First-principles data

Zr2WSi2 (P4/mbm), +2.4% biaxial strain in the (001) plane, other dimensions held by DFT (r2SCAN) => mean nearest-neighbor separation 2.611 angstrom, shortest Si–X distance (X in the first shell) 2.481 angstrom, longest Si–neighbour distance in the first coordination sphere 2.830 angstrom
tetragonal V2NbCo3 (P4/mmm, No. 123) by hybrid DFT (HSE06) (remark: doubtful: it relaxed to a cell whose proportions differ from the given one's by over 8%) => formation energy from the elements -0.28 eV per atom
CaLaSn4 (F-43m) by MACE-MPA-0 (machine-learned potential) => bulk modulus B_0 45 GPa
tetragonal CuPS3 (P42/mnm, No. 136) by hybrid DFT (HSE06) => atomic volume 21.9 Å³/atom
Pb2ZrO2Se2 (I4/mmm), +3% uniaxial strain along [110] by hybrid DFT (HSE06) => computed lowest direct bandgap 2.192 eV, reciprocal of the direction-averaged inverse hole effective mass 0.267 m0, strain energy per atom 11.71 meV/atom, σ_uniaxial (tensile > 0) 5.993 GPa
tetragonal TiMo2Al2 (P4/mbm, No. 127) by HSEsol => computed E_gap 0.00 eV
MgSnSeTe (P63mc) by r²SCAN+rVV10 (remark: doubtful) => average electron effective mass 0.43 m0
La2YLuO6 (Pm) by DFT (r2SCAN) (remark: doubtful: it includes the strain energy of another functional's geometry) => formation energy from the elements -3.78 eV per atom
rhombohedral Nb2AuAl3 (R-3m, No. 166) by MACE-MPA-0 (machine-learned potential) => formation energy from the elements -0.41 eV per atom
monoclinic LiAlSiGeO6 (P2, No. 3), -0.5% biaxial strain parallel to (010) by rigid-ion Morse (force field) => strain energy per atom 0.235 meV/atom, mean in-plane normal stress in the tension-positive convention -0.550 GPa
tetragonal SrCuMnGe2 (I-4m2, No. 119) by DFT-LDA => atomic volume 17.6 Å³/atom
trigonal Al3In3Sb4As2 (P3m1, No. 156) by DFT (r2SCAN) => formation energy from the elements -0.29 eV per atom
trigonal VZrPtS6 (P3m1, No. 156), keeping the HfZrPtS6 lattice by DFT-LDA => density of states within about 0.2 eV of the Fermi energy 0.394 states/eV per atom, spin polarization near the Fermi level 77.60 %, largest on-site spin moment 1.180 Bohr magnetons
CaPb2Te3 (I4/mmm) by SevenNet-l3i5 (machine-learned potential) => atomic volume 34.8 Å³/atom
CoPtNi2Si5 (P3m1) by DFT (PBEsol) => density of states within about 0.2 eV of the Fermi energy 0.383 states/eV per atom
tetragonal Mg2ZrAg (I4/mmm, No. 139) by DFT (r2SCAN) => ρ_calc 5.072 g/cm³, mean nearest-neighbor separation 2.952 angstrom, a-axis length 4.967 angstrom, length of lattice vector c 13.15 angstrom, ⟨d_NN⟩ (Ag site, 8-fold coordination) 2.928 angstrom
trigonal Ga7AlN4P4 (P3m1, No. 156), +1.12% [0001]/[11-20] shear strain by DFT (r2SCAN) (remark: doubtful: the differences between the cells may be largely numerical noise or rounding) => shortest Ga–X distance (X in the first shell) 1.942 angstrom, longest Ga–neighbour distance in the first coordination sphere 2.356 angstrom
tetragonal ScAuAg (I4mm, No. 107) by MACE-MPA-0 (machine-learned potential) => formation energy from the elements -0.59 eV per atom
Ti2InSi (P4/mmm), on the lattice of Ti2InGa by PET-OMAD-S (machine-learned potential) => elastic stiffness c44 59.87 GPa, VRH Poisson's ratio 0.333, polycrystalline longitudinal elastic wave velocity v_l 5.100 km s⁻¹, isotropic aggregate V_S 2.553 km s⁻¹, elastic-constant Debye temperature T_D 333.1 K
monoclinic LiCN (Cc, No. 9), 0.5 GPa by DFT (r2SCAN) => computed lowest direct bandgap 5.477 eV
monoclinic RuO4 (C2/c, No. 15), +2% biaxial strain parallel to (001) by r²SCAN+D3(BJ) => longest O–neighbour distance in the first coordination sphere 1.689 angstrom, strain along the (001) plane normal -0.964 %
tetragonal BaAgAl6 (P4/mmm, No. 123) by hybrid DFT (HSE06) (remark: doubtful: it includes the strain energy of another functional's geometry) => formation energy from the elements -0.20 eV per atom
cubic SnTe2 (Pa-3, No. 205), cubic FeS2 (pyrite) type input geometry by rVV10 => bulk modulus B_0 31 GPa
tetragonal Rh6CoNiAl8 (I4/mmm, No. 139), +3% biaxial strain parallel to (001) by AM05 => density of states within about 0.4 eV of the Fermi energy 0.399 states/eV per atom
beta-TeO3 by SG4 => atomic volume 11.7 Å³/atom [experiment: volume = 11.35 Å³/atom (diffraction)]
trigonal Sr2MgH6 (P-3m1, No. 164) by WC (remark: doubtful) => average electron effective mass 0.40 m0
rhombohedral In7Te10 (R32, No. 155), 4.5 GPa by DFT (r2SCAN) => relative volume variation -14.89 %
cubic Sc4C3 (I-43d, No. 220), -2.4% biaxial strain parallel to (110), zero out-of-plane strain by DFT (r2SCAN) => strain energy per atom 15.28 meV/atom, mean in-plane normal stress in the tension-positive convention -7.871 GPa
monoclinic Ga4Se3S (Cm, No. 8), +0.75% [010]/[100] shear strain by HSE06@PBE => computed lowest direct bandgap 1.893 eV
MnP-type PdSi (Pnma, No. 62), ε_[010] = +0.75%, uniaxial by DFT (r2SCAN) => longest Pd–neighbour distance in the first coordination sphere 2.913 angstrom, ⟨ε_⊥⟩ -0.266 %
tetragonal Sr2RhH5 (I4mm, No. 107) by MACE-MPA-0 (machine-learned potential) => Voigt–Reuss–Hill shear modulus 27.10 GPa, aggregate Young's modulus Y (VRH) 67.68 GPa, elastic stiffness c11 77.53 GPa, elastic stiffness c12 29.71 GPa, elastic stiffness c13 25.96 GPa, elastic stiffness c33 85.86 GPa
orthorhombic Hf3Cr2In3 (Immm, No. 71), alternating spin-up and spin-down (010) planes by DFT (PBEsol) => a-axis length 4.292 angstrom, lattice constant b 4.302 angstrom, length of lattice vector c 16.28 angstrom, ρ_calc 10.87 g/cm³, mean nearest-neighbor separation 2.832 angstrom